First-principles data

## Au3InSn4 in P-3m1
PET-MAD-S 1.6 (machine-learned potential) results
ΔHf: -0.08 eV/atom

## InGaZnO4 (IGZO) in R3m
r2SCAN results
calculated minimum direct band gap: 1.719 eV
measured: InGaZnO4 (R-3m): band gap = 3.5 eV (single crystal)

## V2O5 (vanadium(V) oxide), sheet, +1.5% biaxial strain in its plane
HSEsol results
ionisation energy: 9.83 eV

## S4Se2W3, sheet
SCAN results
calculated band gap Eg: 1.92 eV

## orthorhombic zinc silicon nitride, +1% biaxial strain in the (001) plane
r2SCAN results
longest Si–neighbour distance in the first coordination sphere: 1.760 Å
perpendicular strain ε⊥ along the (001) normal: -0.441 %

## Se8TiV2W in C2/m
PBE results
density of states within about 0.4 eV of the Fermi energy: 0.612 states/eV per atom
spin polarisation near the Fermi level: 38.41 %
max. atomic spin moment ms: 1.462 μB

## rhombohedral BFO in R3c, at 10 GPa
r2SCAN results
max. atomic spin moment ms: 3.934 μB
measured: BiFeO3 (R3c) at ambient pressure: ordered moment = 3.75 μB (for Fe)

## Ba2O6ScTa in P4/mmm
PBE results
cell parameter a: 4.139 Å
lattice constant c: 8.423 Å
calculated density: 6.865 g/cm3
mean nearest-neighbour distance: 2.190 Å

## K (potassium metal) in Fm-3m
r2SCAN results
atomic volume: 76.7 A^3/atom
measured: K (Im-3m): volume = 72.23 Å³/atom (78 K, diffraction)

## TiSiO4 (titanium orthosilicate) in C2, +1% biaxial strain in the (001) plane
PBE results
remark: doubtful
mh* (harmonic average over directions): 1.832 m₀

## GeMoSi in I4mm, +2% biaxial strain in the (001) plane
LDA (VWN) results
remark: doubtful
density of states within about 0.2 eV of the Fermi energy: 0.119 states/eV per atom

## Cu6NiPt in P4/mmm, +1.5% biaxial strain in the (001) plane
PBE results
perpendicular strain ε⊥ along the (001) normal: -2.280 %

## cubic niobium monocarbide
r2SCAN results
density of states within about 0.2 eV of the Fermi energy: 0.353 states/eV per atom
Fermi velocity averaged over the Fermi surface: 8.449 10⁵ m/s

## Cu2PdZr in P4/mmm
EAM (force field) results
atomic volume: 14.9 A^3/atom

## LiPtIn2 in Fm-3m
PBEsol results
bulk modulus B0: 100 GPa

## GaO3Sc in R3c, -1% uniaxial strain along [0001]
PET-OMat-S (machine-learned potential) results
atomic volume: 10.9 A^3/atom

## D022 tantalum trialuminide
r2SCAN results
remark: without LO-TO splitting
highest optical phonon frequency at Γ: 367 1/cm

## AuCdIn8 in C222
PBEsol results
calculated density: 8.132 g/cm3
mean nearest-neighbour distance: 2.845 Å
cell parameter a: 6.572 Å
unit-cell parameter b: 11.77 Å
lattice constant c: 6.485 Å
average distance from the In site to its 4 nearest neighbors: 2.957 Å

## Hf3N4 (hafnium(IV) nitride) in Fd-3m
HSE06@PBE results
calculated minimum direct band gap: 2.178 eV
measured: Hf3N4 (cubic (c-Hf3N4), I-43d): band gap = 1.8 eV

## Al2AsSb in R3m
PET-OMAD-S (machine-learned potential) results
ΔHf: -0.24 eV/atom

## Cd3S2Te in P3m1, -3% biaxial strain in the (0001) plane
r2SCAN results
strain energy Es: 15.31 meV/atom
average in-plane stress (σxx + σyy)/2 (tensile > 0): -2.769 GPa

## BaCaO6Sn2 in P4/mmm
PBEsol results
remark: doubtful
mh* (harmonic average over directions): 1.020 m₀

## HSeY in P-6m2, +1.2% uniaxial strain along [11-20]
PBEsol results
atomic volume: 16.1 A^3/atom

## Ge8NbTa2W in Pmmm
PBEsol results
ΔHf: -0.26 eV/atom

## O7Pt2Y2 in Fd-3m
PBEsol results
calculated band gap Eg: 1.48 eV

## Ge2IrPt in Pmc2_1, +0.8% biaxial strain in the (001) plane
PBEsol results
cell parameter a: 3.705 Å
unit-cell parameter b: 6.230 Å
lattice constant c: 5.509 Å
calculated density: 13.91 g/cm3
mean nearest-neighbour distance: 2.472 Å
smallest first-neighbour distance of iridium: 2.469 Å

## CaCo2O5Sr in Pmmm, -1.6% biaxial strain in the (001) plane
PBEsol results
longest O–neighbour distance in the first coordination sphere: 1.995 Å
perpendicular strain ε⊥ along the (001) normal: 1.104 %

## Ga2InN3 in Cm
PBEsol results
atomic volume: 12.7 A^3/atom

## Ba2O6RuTi in Fm-3m
r2SCAN results
magnetization M: 0.20 μB/atom

## Ta2O5 (tantala) in Cmmm, -1% biaxial strain in the (001) plane
PBEsol results
cell parameter a: 3.807 Å
unit-cell parameter b: 12.89 Å
lattice constant c: 3.870 Å
calculated density: 7.730 g/cm3
mean nearest-neighbour distance: 1.923 Å
smallest first-neighbour distance of tantalum: 1.886 Å
measured: unstrained Ta2O5 (phase not stated): density = 8.2 g/cm³ (given as specific gravity)

## glaserite-type Cr2K3NaO8, +1% biaxial strain in the (10-10) plane
PBEsol results
calculated minimum direct band gap: 2.941 eV

## HfC in P63mc, -0.5% biaxial strain in the (0001) plane
PBE results
cell parameter a: 3.646 Å
lattice constant c: 10.93 Å
calculated density: 10.06 g/cm3
mean nearest-neighbour distance: 2.159 Å
smallest first-neighbour distance of carbon: 2.140 Å
longest C–neighbour distance in the first coordination sphere: 2.203 Å
measured: unstrained HfC (Fm-3m): density = 12.6 g/cm³ (theoretical density)